DFT results

With LDA, we obtain for wurtzite LiCl an average volume per atom of 19 Å³ per atom. Experimentally, LiCl (Fm-3m) has a volume of 17.00 Å³/atom (diffraction).